First-principles data

W₃HfSe₆Te₂ (Pmm2, orthorhombic) by PBE+D3(BJ) → mean density of states in a window of roughly ±0.4 eV centred on E_F 0.308 states/eV per atom
LaYAl₂O₆ (I4̄2m, tetragonal), -1.5% equibiaxial strain in (001) by AM05 → conduction-band effective mass 0.60 m0
SnGeSSe, sheet, both in-plane lattice constants changed by +4% by LDA (remark: doubtful) → electron affinity (EA) 4.03 eV
In₇P₃Sb₄ (Imm2, orthorhombic), [100] axis strained by +1%, remaining dimensions unchanged by PBE → avg. NN distance r_NN 2.731 Å, shortest bond length from In to its first coordination sphere 2.644 Å, maximum first-shell bond length around indium 2.844 Å
MoW3 (Fm-3m) by EAM (force field) → cell volume per atom 15.9 Å³/atom
molybdenum phosphide (P6₃/mmc, hexagonal), uniaxial strain ∥ [11̄00]: -3% by r2SCAN (remark: doubtful) → density of states at the Fermi level 0.406 states/eV per atom
SnZnO₂ (P4/nmm, tetragonal) by LDA → computed band-gap energy 0.00 eV
Zn₅S₄Se (R3m, rhombohedral) by PBE → conduction-band effective mass 0.15 m0
chloromagnesite (magnesium chloride) by MACE-MPA-0+D3(BJ) (machine-learned potential) → lowest zone-center optical phonon frequency (negative if imaginary) 155.2 cm-1
HfRh₃ (Pm3̄m, cubic), at 12 GPa by LDA → mean density of states in a window of roughly ±0.2 eV centred on E_F 0.826 states/eV per atom, mean carrier speed at the Fermi energy 4.554 10⁵ m/s
ScGaAl2N4 (P-42m), at 10 GPa by PBEsol (remark: without LO-TO splitting) → ω_max(Γ) 735 cm-1
HfTa₃Nb₂N₆ (P3m1, trigonal), at the lattice parameters of HfZr₃Nb₂N₆ by PBEsol → avg. NN distance r_NN 2.229 Å, average Ta-site bond length (6 nearest neighbors) 2.229 Å
ZnSiN2 (R3m), +1.6% biaxial strain in the (0001) plane by PBE → energy relative to the unstrained structure 5.965 meV atom⁻¹, direction-averaged in-plane stress σ_ip (positive for tension) 5.864 GPa
bismuth (Pm3̄m, cubic), at 10 GPa by PET-OMAD-S (machine-learned potential) → cell volume per atom 28.9 Å³/atom; vs lab value: Bi (R-3m) at ambient pressure: volume = 35.38 Å³/atom (diffraction)
As₃Se₂S (P3̄m1, trigonal), at 15 GPa by PBEsol → volumetric change -15.03 %
Cd2STe (P3m1), +2% biaxial strain in the (0001) plane by PBEsol → energy relative to the unstrained structure 5.484 meV atom⁻¹, direction-averaged in-plane stress σ_ip (positive for tension) 1.488 GPa